At the GGA-PBE level, ordered Hf₀.₅Zr₀.₅S₂ (space group P2/m) (remark: doubtful: it includes the strain energy of another functional's geometry) shows an enthalpy of formation of -1.57 eV/atom.
At the GGA-PBEsol level, ordered SrHf₀.₅Zr₀.₅O₃ (space group P4/mbm) shows an enthalpy of formation of -3.46 eV/atom.
According to GGA-PBE, low-temperature Li₃AsO₄ has an enthalpy of formation of -1.95 eV/atom. In experiments on it, the formation enthalpy is -1702 kJ/mol (298 K, Barin's thermochemical tables).
At the DFT-LDA level, pyrite CuS₂ shows an enthalpy of formation of -0.35 eV/atom.
At the GGA-PBEsol level, CuPt-ordered In₀.₅Al₀.₅P shows an enthalpy of formation of -0.38 eV/atom.
According to rev-vdW-DF2, a sheet of MnPSe3 (space group R-3) (1 layer) (remark: not the ground state) has an enthalpy of formation of -0.14 eV/atom.
According to MACE-MPA-0 (machine-learned potential), Ba₂GeSe₂S₂ (space group P2₁/m) has an enthalpy of formation of -1.40 eV/atom.
According to DFT-LDA, TaInPI (space group P3m1) (remark: doubtful: it includes the strain energy of another functional's geometry) has an enthalpy of formation of -0.31 eV/atom.
According to GGA-PBEsol, InGaAlAs3 (space group Imm2) (remark: doubtful: it includes the strain energy of another functional's geometry) has an enthalpy of formation of -0.29 eV/atom.
According to DFT-LDA, nickel platinum palladium silicide (Ni₂PtPd₃Si₃) (space group Amm2) (remark: doubtful: it includes the strain energy of another functional's geometry) has an enthalpy of formation of -0.62 eV/atom.
According to GGA-PBEsol, SrEuSi4 (space group I-4m2) has an enthalpy of formation of -0.53 eV/atom.
According to PBE+D3(BJ), Au₄N₃Br₃ (space group C2) (remark: doubtful: it includes the strain energy of another functional's geometry) has an enthalpy of formation of 0.83 eV/atom.